Calculated properties

According to SCAN0, Ag2 Cs2 Se1 Te1 (P4mm) (on the lattice of Cs2Na2SeTe) has a computed band gap of 2.44 eV.

At the PBEsol level, tetragonal YNbO4 (I41/a) shows a computed band gap of 3.85 eV. Experimentally, YNbO4 (C2/c) has an optical gap of 4.4 eV (at an unstated temperature, from Tauc plots of transmittance, on a single crystal).

At the r2SCAN+D4 level, Be1 S4 Se1 Zn4 (R3m) shows an atomic volume of 19.0 A^3/atom.

According to PBEsol, Ge1 Se3 Sn2 (P3m1) (remark: without LO-TO splitting) has a highest Γ-point phonon frequency of 171 cm-1.

According to r2SCANh, O2 Se1 (Ama2) has a computed band gap of 4.70 eV.

According to optB88-vdW, Al1 C1 Zr2 (R3m) has a density of states within about 0.2 eV of the Fermi energy of 0.375 states/eV per atom and a ⟨v_F⟩ of 4.410 10⁵ m/s.

At the PBEsol level, Mo1 W1 (C2/m) shows a room-temperature resistivity of 5.4 μΩ-cm.

According to PBEsol, AgInSSe (Cc) has a bulk modulus B of 56 GPa.

At the WC level, K2 Na2 O1 Se1 (P4mm) (-1.6% biaxial strain in the (100) plane) shows a computed min. direct gap of 1.845 eV.

According to vdW-DF2, HfTiCN (R3m) has a density of states within about 0.2 eV of the Fermi energy of 0.327 states/eV per atom, a ⟨v_F⟩ of 6.118 10⁵ m/s, an unscreened plasma energy averaged over polarisation directions of 5.891 eV, an intraband plasma energy for polarisation parallel to the basal plane of 5.916 eV, an unscreened plasma frequency along c of 5.842 eV and a directionally averaged resistivity–mean free path product of 9.596 10⁻¹⁶ Ω m².

According to HSE06, Se6 Ta1 Te2 Ti3 (P2/m) has a density of states within about 0.4 eV of the Fermi energy of 0.313 states/eV per atom.

According to LDA, Cs2 Li1 Na1 Se2 (P-4m2) has an atomic volume of 29.1 A^3/atom.

At the r2SCAN+D3(BJ) level, Au1 B1 S2 (I-42d) shows a ΔH_f of -0.20 eV atom⁻¹.

According to HSE06, Cs2 F4 Zn1 (I4/mmm) has an atomic volume of 19.4 A^3/atom.

At the B3LYP+SOC level, Cs2 I2 K1 Na1 O1 (Immm) (+2.4% biaxial strain in the (001) plane, other dimensions held) shows a computed min. direct gap of 3.028 eV.

At the LDA level, Cu2 Li1 S2 Se2 V1 (P2) (remark: doubtful) shows an average electron effective mass of 1.53 mₑ.

At the SevenNet-0 (machine-learned potential) level, Ag2 Be1 Ge1 O4 (I-4) shows a bulk modulus B of 111 GPa.

According to HSE06, In1 Nb6 Ti1 (Pm-3) has a computed band gap of 0.00 eV.

According to rev-vdW-DF2, Al1 Au1 Ti1 (F-43m) (on the lattice of HfAuAl) has a computed band gap of 0.68 eV.

At the HSE06 level, 2H-ScCuO2 shows a computed min. direct gap of 3.741 eV. Experimentally, ScCuO2 (3-layer polytype, R-3m) has an optical gap of 3.88 eV (powder, UV-vis absorption spectra).

At the WC level, Co1 Cu2 In2 (P3m1) shows a magnetic moment per atom of 0.15 Bohr magnetons per atom.

According to PBEsol, Al2 La1 Lu1 O6 (P3m1) has a hole effective mass (harmonic mean over directions) of 1.614 mₑ.

At the WC level, Pb5 Si1 Sn2 (P3m1) (remark: doubtful: it includes the strain energy of another functional's geometry) shows a ΔH_f of 0.31 eV atom⁻¹.

At the HSE12+SOC level, Hf2S (P-3m1) shows a density of states within about 0.2 eV of the Fermi energy of 0.193 states/eV per atom and a ⟨v_F⟩ of 6.323 10⁵ m/s.

At the PBEsol level, MnZn6CoN2 (I4/mmm) (remark: doubtful) shows a ρ of 7.100 g/cc, a mean nearest-neighbor separation of 2.100 Å, a cell parameter a of 5.898 Å, a lattice parameter c of 7.183 Å, an average nearest-neighbor distance around Co (CN = 2) of 1.782 Å and an average nearest-neighbor distance around Mn (CN = 2) of 1.810 Å.

According to PBEsol, TeO3 (R-3c) (+3% uniaxial strain along [0001], other dimensions held) (remark: doubtful) has an orientationally averaged electronic relative permittivity ε_r,∞ of 5.588 and a polarization-averaged long-wavelength refractive index of 2.364.

At the HSE06 level, Al2 P1 Sb1 (R3m) (+2.4% biaxial strain in the (0001) plane, other dimensions held) shows a computed min. direct gap of 0.920 eV.

At the PET-MAD-S 1.6 (machine-learned potential) level, Ga1 H6 Y1 (R-3m) shows an elastic stiffness c44 of 12.31 GPa, a polycrystalline Poisson's ratio ν (Hill average) of 0.301, a polycrystalline P-wave velocity of 4.470 km s⁻¹, a shear sound speed (polycrystalline) of 2.386 km s⁻¹ and a Debye temperature from elastic wave velocities of 393.7 K.

According to PET-OMAD-S (machine-learned potential), Bi2 La3 Te1 (Immm) has a ΔH_f of -1.07 eV atom⁻¹.

According to SevenNet-0 (machine-learned potential), Ag2 Ni1 Zn3 (P4/mmm) has a ΔH_f of -0.14 eV atom⁻¹.

According to PBEsol, TiMo2N (P4/nmm) has a room-temperature resistivity of 27.2 μΩ-cm.

At the DD-RSH-CAM level, As4 Be1 Ge2 Zn1 (I-4) shows a computed min. direct gap of 1.557 eV.